Simulation summary

| compound | symmetry | case | theory | remark | result | measured |
|---|---|---|---|---|---|---|
| TmEuNi8B2 | P6/mmm | - | PBE+U | - | lattice parameter a 5.015 Å; cell parameter along the c axis 6.898 Å | - |
| tetragonal Ni3Fe2Mn | P4/mmm, #123 | - | LDA | - | V/N 10.2 Å3/atom | - |
| tetragonal TiHf2SiO8 | I-4m2, #119 | under uniaxial strain of +1.2% in the [110] direction | PET-OMat-S (machine-learned potential) | - | total energy per atom referenced to zero strain 0.781 meV/atom; σ_uniaxial (tensile > 0) 1.774 GPa | - |
| anatase (TiO2) | - | C2/c starting geometry | MACE-MPA-0 (machine-learned potential) | - | V/N 11.8 Å3/atom | volume = 11.35 Å³/atom (298 K, diffraction) |
| tetragonal AuInSb2 | P-4m2, #115 | - | LDA | - | formation energy 0.19 eV per atom | - |
| monoclinic ordered In0.125Ga0.75Al0.125N | Cm, #8 | under uniaxial strain of -1.5% in the [100] direction | GGA-PBEsol | - | maximum first-shell bond length around gallium 1.994 Å; average transverse strain 0.367 % | - |
| SnO | - | atomically thin sheet, ε_biax = -1% in plane | GGA-PBE | doubtful: the differences between the cells may be largely numerical noise or rounding; without LO-TO splitting | highest-frequency Γ mode without LO–TO splitting 552 cm^-1 | - |
| trigonal Al2Rh6Nb3Ti | P-3m1, #164 | - | PET-OMat-S (machine-learned potential) | - | V/N 15.4 Å3/atom | - |
| GaSbSTe2 | - | atomically thin sheet | LDA | - | calculated band gap 0.00 eV | - |
| trigonal SnSi5C3Ge3 | P3m1, #156 | under uniaxial strain of +1% in the [0001] direction | WC | - | density of states within about 0.4 eV of the Fermi energy 0.135 states/eV per atom | - |
| HfSi5C5Sn | P3m1 | - | rev-vdW-DF2 | - | mass density 5.429 g/cm^3; avg. NN distance r_NN 1.996 Å; lattice parameter a 3.109 Å; cell parameter along the c axis 18.19 Å; average distance from the Hf site to the atoms in its nearest-neighbour shell 2.811 Å | - |
| orthorhombic Ti2HfPb3O9 | Cmmm, #65 | - | r²SCAN | doubtful | m_h* (harmonic average over directions) 0.495 m0 | - |
| tetragonal TiSnPb2O6 | P4mm, #99 | - | GGA-PBE | - | formation energy -1.86 eV per atom | - |
| Ti2TaVS8 | Cmm2 | - | PBE+U | - | net spin moment 0.16 μB per atom | - |
| ScY2Al2N5 | R3m | - | GGA-PBEsol | - | formation energy -1.39 eV per atom | - |
| δ-NbN | - | - | GGA-PBE | without LO-TO splitting | highest-frequency Γ mode without LO–TO splitting 374 cm^-1 | - |
| hexagonal TaScN2 | P6_3/mmc, #194 | +0.75% shear deformation between [11-20] and [0001] | GGA-PBE | - | density of states within about 0.2 eV of the Fermi energy 0.016 states/eV per atom; total energy per atom referenced to zero strain 0.380 meV/atom; shearing stress 1.440 GPa | - |
| Ca3Os2MnO9 | Cmcm | - | r²SCAN | - | net spin moment 0.00 μB per atom | - |
| SrPbSn2O6 | P4/mmm | - | GGA-PBEsol | - | electron effective mass 0.23 m0 | - |
| orthorhombic ordered Sn2.25Si0.75O4 | C222, #21 | under biaxial strain of -1.5% in the (001) plane | r²SCAN | - | total energy per atom referenced to zero strain 3.624 meV/atom; average of the two in-plane principal stresses (tension taken as positive) -2.919 GPa | - |
| wurtzite BeTe | - | - | PET-OMAD-S+D3(BJ) (machine-learned potential) | without LO-TO splitting | highest-frequency Γ mode without LO–TO splitting 531 cm^-1 | BeTe (F-43m): highest zone-centre phonon = 461 cm⁻¹ (film, Raman scattering) |
| α-AsS | - | - | LDA | - | m_h* (harmonic average over directions) 1.156 m0 | - |
| ordered GeSe0.5Te0.5 | - | atomically thin sheet | PBE0@PBE | - | CBM depth below vacuum 3.05 eV | - |
| orthorhombic ordered Hf0.25Ti0.25Zr0.5Se2 | C222, #21 | - | AM05 | - | calculated band gap 0.00 eV | - |
| GeBr4 | P21/c | - | MACE-MPA-0+D3(BJ) (machine-learned potential) | - | V/N 35.6 Å3/atom | volume = 34.68 Å³/atom (93 K, diffraction) |
| rhombohedral TiHfC | R3m, #160 | under biaxial strain of +1% in the (0001) plane, other dimensions fixed | GGA-PBE | - | density of states within about 0.2 eV of the Fermi energy 0.625 states/eV per atom; mean Fermi velocity ⟨v_F⟩ 3.129 10⁵ m/s; total energy per atom referenced to zero strain 3.353 meV/atom; average of the two in-plane principal stresses (tension taken as positive) 3.636 GPa | - |
| hexagonal Bi5MnLa3 | P6_3/mcm, #193 | - | GGA-PBE | - | lattice parameter a 9.758 Å; cell parameter along the c axis 6.612 Å | a = 9.714, c = 6.488 Å (193 K, diffraction) |
| rhombohedral SnSb2O6 | R3, #146 | under uniaxial strain of +1% in the [11-20] direction | LDA | - | electron effective mass 1.34 m0 | - |
| pyrochlore In2Ge2O7 | - | - | r²SCAN | - | calculated band gap 2.02 eV | In2Ge2O7 (C2/m): band gap = 4.43 eV |
| Zr2TiNbC2Si2 | Pmm2 | +1.6% biaxial strain in the (010) plane | GGA-PBE | - | calculated band gap 0.00 eV | - |
| rhombohedral Mo2N | R-3m, #166 | under uniaxial strain of +0.75% in the [0001] direction | GGA-PBEsol | - | density of states within about 0.2 eV of the Fermi energy 0.562 states/eV per atom; mean Fermi velocity ⟨v_F⟩ 4.112 10⁵ m/s; total energy per atom referenced to zero strain 0.682 meV/atom; σ_uniaxial (tensile > 0) 2.793 GPa | - |
| orthorhombic ordered In0.5Ga0.5Se0.5Te0.5 | Ima2, #46 | - | PET-MAD-S 1.6 (machine-learned potential) | - | V/N 28.7 Å3/atom | - |